Simulation summary

formula  symmetry  system  method  remark  result  lab value
chalcopyrite silver aluminium sulfide  -  Fe-for-Al substitution (Fe_Al), 25% Fe  r²SCAN  -  calculated width of the largest electronic gap close to EF 0.731 eV; calculated gap between the highest occupied and lowest unoccupied levels 0.731 eV  undoped AgAlS2 (I-42d): band gap 3.13 eV (single crystal, room-temperature gap)
CaPd2Au4  I4/mmm  Ga substituting for Au, 1 in 16  PBEsol  -  substitution energy -0.60 eV  -
SrRu2P2  I4/mmm, tetragonal  Cu-for-Ru substitution (Cu_Ru), 1 in 10  PBEsol  -  density of states within about 0.4 eV of the Fermi energy 0.400 states/eV per atom  -
SrBiBS4  P-1, triclinic  neutral antisite S on the Bi sublattice (S_Bi), 28-atom cell, from the pure elements  PBEsol  -  defect formation enthalpy ΔHf 1.98 eV  -
BaZn2InSn(100) surface  P4/nmm, tetragonal  9.3 Å film  r²SCAN  -  surface energy per unit area 0.73 J m⁻²  -
InAuNiSn(010) surface  C2/m, monoclinic  10.3 Å film  HSEsol  -  density of states within about 0.2 eV of the Fermi energy 0.374 states/eV per atom  -
ordered Hf0.5Zr1.5Pd(110) surface  P4mm, tetragonal  9.3 Å film  r2SCAN+rVV10  -  work function φ 3.85 eV  -
TiPd2Zn  I4/mmm, tetragonal  -  r2SCAN+D3(BJ)  -  formation energy -0.65 eV/atom  -
Sc4In3N7  R3  Lu substituting for Sc (site 1 of 2), 6.25% Lu  DD-RSH-CAM+SOC  -  calculated width of the largest electronic gap close to EF 3.300 eV; calculated gap between the highest occupied and lowest unoccupied levels 3.300 eV  -
chalcopyrite copper gallium diselenide  -  Mo-for-Ga substitution (Mo_Ga), 25% Mo  TPSSh  doubtful  calculated width of the largest electronic gap close to EF 0.427 eV; calculated gap between the highest occupied and lowest unoccupied levels 0.427 eV  undoped CuGaSe2 (chalcopyrite, I-42d): band gap 1.71 eV
YPtAu2  I-4m2  neutral Pt vacancy, 36-atom cell  SOGGA  -  density of states within about 0.4 eV of the Fermi energy 0.359 states/eV per atom  -
RbTl3I4  Cmmm, orthorhombic  neutral I monovacancy (V_I) (next to 1 Rb and 5 Tl), 32-atom cell  r2SCAN+rVV10  -  calculated width of the largest electronic gap close to EF 2.313 eV; calculated gap between the highest occupied and lowest unoccupied levels 0.000 eV  -
Zr2Ga  P6_3/mmc, hexagonal  neutral Zr monovacancy (V_Zr) (14-fold site), 36-atom cell  r2SCAN+SOC  -  density of states within about 0.4 eV of the Fermi energy 0.824 states/eV per atom  -
stannite-type Cu2HgSiTe4  -  Re-for-Hg substitution (Re_Hg), 1 in 5  MVS  doubtful: the moment doesn't fit the electron count, so bands are partly filled on this k-mesh  net μ_spin per cell 0.748 μ_B; largest local spin magnetic moment μ_spin 0.322 μ_B  -
Sc6Se5S  C2/m, monoclinic  neutral Sc monovacancy (V_Sc) (site 2 of 2), 36-atom cell  HSE06  -  density of states within about 0.4 eV of the Fermi energy 0.303 states/eV per atom  -
TiMoNi4Si9  Cm  neutral Ni interstitial, 45-atom cell, from the pure elements  LDA  doubtful: it includes the strain energy of another functional's geometry  defect formation enthalpy ΔHf -0.94 eV  -
MgHg3ZnTe5  R3m  (11-20) surface, 9.1 Å film  WC  -  EA 3.92 eV  -
Ta3Sn  Pm-3n, cubic  Cr-for-Ta substitution (Cr_Ta), 1 in 24  HSE06  -  density of states within about 0.4 eV of the Fermi energy 0.735 states/eV per atom  -
FeCo7Ni2  P3m1, trigonal  Zn-for-Co substitution (Zn_Co) (site 3 of 7), 14.3% Zn  PBEsol+DMFT  -  maximum PM-phase persistent d-shell moment 1.592 μ_B; maximum equal-time d-shell moment 2.301 μ_B  -
CoNi4Si10  I4/m, tetragonal  -  vdW-DF-C09  doubtful: it includes the strain energy of another functional's geometry  formation energy -0.43 eV/atom  -
BaCu2O2  I4_1/amd, tetragonal  -  HSE06  -  onset energy of strong light absorption (abs. coeff. 10/μm) 3.667 eV; R at 589 nm 15.95 %; index of refraction at 589 nm 2.330; extinction coefficient at 589 nm 0.000; index of refraction at 193 nm 1.618; extinction coefficient at 193 nm 1.131  -
Sn2Cr3Se8  C2/m, monoclinic  neutral Cr monovacancy (V_Cr) (site 1 of 2), 26-atom cell  PBEsol+DMFT  -  maximum PM-phase persistent d-shell moment 3.311 μ_B; maximum equal-time d-shell moment 3.528 μ_B  -
CsHF  C2/m, monoclinic  neutral Cs monovacancy (V_Cs), 24-atom cell, from the pure elements  HSE06  doubtful: it includes the strain energy of another functional's geometry  defect formation enthalpy ΔHf 4.47 eV  -
Co5Pd(110) surface  P4/mmm, tetragonal  5.4 Å film  PBEsol  -  density of states within about 0.2 eV of the Fermi energy 1.466 states/eV per atom; spin polarisation in the vicinity of the Fermi level -71.77 %; largest local spin magnetic moment μ_spin 1.931 μ_B  -